How well do first-principles methods describe HfTe2 (P-3m1)?

Lattice constant c: calculated: PBE+D3(BJ) 6.56 Å; rev-vdW-DF2 6.681 Å; PBEsol 6.613 Å | lab: 6.651 Å (octahedral, metal-rich sample); 6.69 Å (1T); 6.658 Å; 6.659 Å (CdI2 type)
Lattice constant a: calculated: rev-vdW-DF2 3.93 Å; PBE+D3(BJ) 3.883 Å; PBEsol 3.871 Å | lab: 3.95 Å (1T); 3.951 Å; 3.949 Å (octahedral, metal-rich sample)